DFT results

Compound; Space group; System; Functional; Remark; Result; lab value
wurtzite InP; P63mc; -; PBEsol; without LO-TO splitting; top optical phonon 326 cm⁻¹; InP (F-43m): highest zone-centre phonon 304 cm⁻¹ (at room temperature, by Raman scattering, on a single crystal)
CoFe; #166; -0.75% uniaxial deformation along [0001]; MEAM (force field); -; volume 11.5 Å³ per atom; unstrained CoFe (Pm-3m): volume 11.66 Å³/atom (diffraction)
Na2LiNbO4; #187; -; PBE; -; calculated band gap 0.00 eV; -
BeZnO2; #156; -1.5% uniaxial deformation along [1-100]; LDA; -; calculated band gap 2.07 eV; -
Rh3Ge; Pm-3m; -; PBE; -; "elastic constant C44 100.5 GPa; Poisson's ratio (Hill average) 0.377; longitudinal speed of sound in a polycrystal 5.128 km/s; transverse speed of sound in a polycrystal 2.282 km/s; elastic Debye temperature 315.8 K"; -
ZnTe (zinc telluride); #186; +0.5% uniaxial deformation along [0001]; PBEsol; -; "lattice constant a 4.270 Å; lattice constant c 14.09 Å; density 5.762 g/cm³; mean distance to the nearest neighbour 2.622 Å; shortest distance from Zn to its first shell of neighbours 2.622 Å; longest distance from Zn to its first shell of neighbours 2.635 Å"; unstrained ZnTe (zincblende, F-43m): density 5.636 g/cm³
Ba2LaSbO6; #148; (0001)-plane biaxial strain: -2%; PET-OMat-S (machine-learned potential); without LO-TO splitting; top optical phonon 704 cm⁻¹; -
LiRhIn2; #225; -; PET-MAD-S 1.6 (machine-learned potential); -; "longitudinal speed of sound in a polycrystal 4.200 km/s; transverse speed of sound in a polycrystal 2.163 km/s; elastic Debye temperature 281.3 K"; -
ordered Ga0.25Al0.75As0.75Sb0.25; #8; +3% [001]/[010] shear strain; HSE06@PBE; -; calculated band gap 1.45 eV; -
InGaAl4P6; C222; +1.5% uniaxial strain along [010]; GLLB-SC; -; calculated smallest direct gap 2.675 eV; -
OsRh3B8; #38; (001)-plane biaxial strain: -1.6%; r2SCAN; -; density of states within about 0.4 eV of the Fermi level 0.394 states/eV per atom; -
ordered PtGe0.25Si0.75; #6; (010)-plane biaxial strain: +0.5%; PET-OMat-S (machine-learned potential); -; volume 15.8 Å³ per atom; -